Benchmark for Pb4(CO3)Cl6·H2O (P21/m)

Density
- calculated, r²SCAN+rVV10: 5.89 g/cm³
- experiment: 5.77 g/cm³ (barstowite, X-ray cell)
- experiment: 5.71 g/cm³ (barstowite, measured specific gravity)

Volume
- calculated, r²SCAN+rVV10: 18.55 Å³/atom
- experiment: 18.94 Å³/atom (diffraction)